r2SCAN-L run on PtCoO2 (space group R-3m), Ag substituting for Pt, 1 in 7 (remark: doubtful: it includes the strain energy of another functional's geometry) finished: substitutional energy = 0.62 eV
SCAN run on Sr2Cu3O5 (space group Cmmm) finished: DOS within ~0.4 eV of EF = 0.256 states/eV per atom
DFT-r2SCAN run on Cr2Cu2SbS6 (space group C2/m) finished: mean interatomic distance between copper and its 2 nearest neighbouring atoms = 2.118 Å
HISS run on MgHg2STeSe (space group P1) finished: calculated energy gap = 1.20 eV
DFT-HSE06 run on WCo5 (10-10) (space group P-62m), 11.3 Å thin film (remark: doubtful: the run may have ended in a false, metastable or unconverged electronic or spin state) finished: WF = 4.70 eV
DFT-PBEsol run on Sr4MoWO8 (space group Cmmm) finished: calculated energy gap = 0.00 eV
TPSS run on magnesium tin nitride (110) (space group I-42d), 3.4 Å thin film finished: calculated energy gap = 1.34 eV [measured: bulk MgSnN2 (alloy, Fm-3m): band gap 2.3 eV]
HSE12s run on TiIrO4 (space group I41md), (110) surface, 4.6 Å film (remark: doubtful: this k-mesh is coarse for a metal) finished: WF = 7.24 eV
optB86b-vdW run on MnFeIrAl (space group R3m), Pt substituting for Fe, 1 in every 8 substituted (remark: doubtful: it includes the strain energy of another functional's geometry) finished: substitutional energy = -0.60 eV
r2SCAN+SOC run on BaScAuSe3 (space group P2_1/m), neutral Ba-site vacancy, relative to the pure elements, supercell of 24 atoms (remark: doubtful: it includes the strain energy of another functional's geometry) finished: formation energy E_f = 5.12 eV
HSE03 run on Sc8Te (space group P-62m), (10-10) surface, 21.7 Å film (remark: doubtful: it includes the strain energy of another functional's geometry) finished: surface formation energy = 1.39 J/m2
DFT-r2SCAN run on hexagonal C40 titanium disilicide finished: calculated energy gap = 0.00 eV [measured: TiSi2 (Fddd): band gap 0 eV (a metal, no gap)]
DFT-r2SCAN run on TiW6 (space group R-3) finished: enthalpy of formation = -0.05 eV/atom
DFT-r2SCAN run on rubidium ozonide (001) (space group P2_1/c), 3.7 Å thin film finished: calculated lowest direct band-gap energy E_dir = 0.269 eV
DFT-r2SCAN run on SrLa2RuO6 (space group R-3) finished: largest single-site spin moment (m_max) = 1.348 Bohr magnetons
DFT-PBEsol run on In2Ga4AlSb7 (space group Imm2), Se substituting for Sb (next to 1 Ga and 3 In), 1 in every 14 substituted (remark: doubtful: it includes the strain energy of another functional's geometry) finished: substitutional energy = -0.41 eV
WC run on ordered Na0.5Li0.5O (space group P6_3/mmc) (remark: doubtful: it includes the strain energy of another functional's geometry) finished: enthalpy of formation = -1.37 eV/atom
DFT-HSE06 run on CaTlI3, Cd substituting for Tl in a sheet, 1 in every 6 substituted (remark: doubtful) finished: electron affinity χ = 3.70 eV
DFT-PBEsol run on 6H-zinc monosulfide, Au substituting for Zn (site 1 of 3), 1 in every 24 substituted (remark: doubtful: the moment doesn't fit the electron count, so bands are partly filled on this k-mesh) finished: calculated largest spacing between adjacent energy levels near the Fermi level = 1.523 eV, calculated energy gap between occupied and unoccupied states = 0.000 eV [measured: undoped ZnS (6H, P63mc): band gap 3.84 eV]
DFT-HSE06 run on ordered In0.25Ga0.75P0.25As0.75 (11-20) (space group R3m), 10.1 Å thin film finished: surface formation energy = 0.60 J/m2
vdW-DF-cx run on Mg3N2 (space group P63/mmc), (10-10) surface, 12.0 Å film finished: calculated lowest direct band-gap energy E_dir = 0.330 eV [measured: bulk Mg3N2 (Ia-3): band gap 2.8 eV]
DFT-r2SCAN run on Cu4CrSe4 (space group I-42m), W substituting for Cr, 1 in 4 (remark: doubtful: it includes the strain energy of another functional's geometry) finished: substitutional energy = 1.03 eV
DFT-PBEsol run on Ti6C2O (space group P42/mnm) finished: lowest zone-center optical phonon frequency (negative if imaginary) = 87.85 cm^-1
DFT-PBEsol run on Y2TaBiO8 (space group I-4m2) finished: electron band mass = 0.78 m_e
DFT-r2SCAN run on Hf4AuZnC2 (11-20) (space group P-6m2), 6.5 Å thin film finished: WF = 3.19 eV
TM run on ordered Mg0.25Cd0.125Zn0.625O (space group P3m1), neutral Zn-site vacancy (site 2 of 5), 64-atom simulation cell (remark: doubtful: the moment doesn't fit the electron count, so bands are partly filled on this k-mesh) finished: calculated energy gap between occupied and unoccupied states = 0.000 eV
DFT (LDA) run on CaZnSi (11-20) (space group P6_3/mmc), 6.3 Å thin film finished: WF = 3.96 eV
DFT-HSE06 run on K2LiCrF6 (space group Fm-3m), Ti substituting for Cr, 1 in every 4 substituted finished: calculated largest spacing between adjacent energy levels near the Fermi level = 2.934 eV, calculated energy gap between occupied and unoccupied states = 2.838 eV, net spin magnetic moment per cell = 10 Bohr magnetons, largest single-site spin moment (m_max) = 2.854 Bohr magnetons
DFT-PBEsol run on Sn5Ge7 (space group P3m1), neutral Ge-site vacancy (site 2 of 7), 36-atom simulation cell (remark: doubtful) finished: net spin magnetic moment per cell = 0.188 Bohr magnetons, largest single-site spin moment (m_max) = 0.018 Bohr magnetons
vdW-DF3-opt2 run on TiPtS3Te (space group P3m1) finished: DOS within ~0.4 eV of EF = 0.494 states/eV per atom
DFT-r2SCAN run on Ir4Pt5 (space group I4/mmm), (100) surface, 8.2 Å film finished: surface formation energy = 2.31 J/m2
DFT-r2SCAN run on Nb3WCN3 (space group P3m1), (11-20) surface, 7.3 Å film finished: mean nearest-neighbour (NN) spacing = 2.124 Å, distance between the top and bottom atomic planes of the slab = 5.815 Å, shortest interatomic distance d_min = 2.010 Å